{"formula": "trilead tetraoxide", "sg": "Pbam", "experimental value": "Pb3O4 (P42/mbc): band gap = 2.1 eV (powder, optical)", "xc": "mBJ", "calculated band gap [eV]": 1.74}